{"formula": "TiS₂", "sg": "P2₁/c", "experiment": "TiS2 (C2/m): volume 39.12 Å³/atom (diffraction)", "xc": "GFN1-xTB (tight binding)", "V/N [Å³ per atom]": 17}
{"formula": "Cu₂Pt₃Ba", "sg": "P6/mmm", "xc": "HSE12s+SOC", "V/N [Å³ per atom]": 18}
{"formula": "AuCaSb", "sg": "Amm2", "experiment": "AuCaSb (P63/mmc): volume 23.85 Å³/atom (diffraction)", "xc": "AM05", "V/N [Å³ per atom]": 25}
{"formula": "InScY₂N₄", "sg": "I4/mmm", "case": "P = 3 GPa", "xc": "DFT-r2SCAN", "V/N [Å³ per atom]": 13}
{"formula": "SnAgAu", "sg": "F4̄3m", "xc": "PET-OMAD-S (machine-learned potential)", "V/N [Å³ per atom]": 22}
{"formula": "Ti2SSeTe2", "sg": "P3m1", "xc": "r2SCAN+D3(BJ)", "V/N [Å³ per atom]": 24}
{"formula": "GaCuSiSe₄", "sg": "I4̄", "xc": "DFT-r2SCAN", "V/N [Å³ per atom]": 23}
{"formula": "PdK₂Br₄", "sg": "I4/mmm", "experiment": "PdK2Br4 (P4/mmm): volume 33.79 Å³/atom (diffraction)", "xc": "DFT-HSE06", "V/N [Å³ per atom]": 35}
{"formula": "MoNa₃O₃F₃", "sg": "R3", "case": "(0001) biaxial strain, ε = -4.5%", "experiment": "unstrained MoNa3O3F3 (R3): volume 13.31 Å³/atom (diffraction)", "xc": "DFT-PBEsol", "V/N [Å³ per atom]": 13}
{"formula": "NiCo", "sg": "Pm3̄m", "xc": "PET-OMat-S (machine-learned potential)", "V/N [Å³ per atom]": 11}
{"formula": "rock-salt InTe", "case": "(111) biaxial strain, ε = +1.2%", "experiment": "unstrained InTe (Fm-3m): volume 29.22 Å³/atom (diffraction)", "xc": "DFT-PBEsol", "V/N [Å³ per atom]": 30}
{"formula": "GaAu₂Mg₂", "sg": "C2/m", "xc": "SG4", "V/N [Å³ per atom]": 19}
{"formula": "Cs2KRhCl6", "sg": "Fm-3m", "xc": "DFT-PBEsol", "V/N [Å³ per atom]": 29}
{"formula": "PbGe₂SeTe₂", "sg": "P3m1", "xc": "r2SCAN+rVV10", "V/N [Å³ per atom]": 28}
{"formula": "ZrHfSe₃Te", "sg": "P3m1", "xc": "HSE06+D3(BJ)", "V/N [Å³ per atom]": 25}
{"formula": "2H-SiC", "case": "(112̄0) biaxial strain, ε = -1.5%", "experiment": "unstrained SiC (P63mc): volume 10.34 Å³/atom (diffraction)", "xc": "DFT-r2SCAN", "V/N [Å³ per atom]": 10}
{"formula": "In₇NP₆", "sg": "I4̄m2", "xc": "PET-OMAD-S (machine-learned potential)", "V/N [Å³ per atom]": 24}
{"formula": "Al₂NP", "sg": "P4̄m2", "xc": "DFT-HSE06", "V/N [Å³ per atom]": 15}
{"formula": "BaGeN₂", "sg": "P4/nmm", "xc": "DFT-HSE06", "V/N [Å³ per atom]": 15}
{"formula": "Ba₂SSe", "sg": "R3̄m", "xc": "optB88-vdW", "V/N [Å³ per atom]": 35}
{"formula": "MgLaScIn", "sg": "F-43m", "xc": "PET-OMAD-S (machine-learned potential)", "V/N [Å³ per atom]": 26}
{"formula": "Bi₂Ca₂Sr₃O₂", "sg": "P4̄m2", "xc": "vdW-DF-cx", "V/N [Å³ per atom]": 27}
{"formula": "GaAlSeS", "sg": "Pm", "xc": "r2SCAN+D3(BJ)", "V/N [Å³ per atom]": 23}
{"formula": "HgCs₂I", "sg": "Cmcm", "xc": "DFT-HSE06", "V/N [Å³ per atom]": 59}
{"formula": "WOBr₃", "sg": "C2/m", "case": "-1% strain applied along the [100] axis", "xc": "r2SCAN+rVV10", "V/N [Å³ per atom]": 25}
{"formula": "Hg3SSe2", "sg": "P3m1", "xc": "SCAN", "V/N [Å³ per atom]": 28}
{"formula": "Bi₂Mn", "sg": "Pnnm", "xc": "PET-OMat-S (machine-learned potential)", "remark": "not the ground state", "V/N [Å³ per atom]": 27}
{"formula": "Ni₂YGeP", "sg": "I4mm", "xc": "vdW-DF3-opt1", "V/N [Å³ per atom]": 15}
{"formula": "GeSi₂C₃", "sg": "P3m1", "xc": "DFT (LDA)", "V/N [Å³ per atom]": 11}
{"formula": "PtTa₃Hf₂", "sg": "R3̄m", "xc": "PET-OMAD-S (machine-learned potential)", "V/N [Å³ per atom]": 19}
{"formula": "V4GaPb", "sg": "P4/mmm", "xc": "SevenNet-l3i5 (machine-learned potential)", "V/N [Å³ per atom]": 15}
{"formula": "Zn₂GaGe", "sg": "R3m", "xc": "DFT-r2SCAN", "remark": "doubtful", "V/N [Å³ per atom]": 18}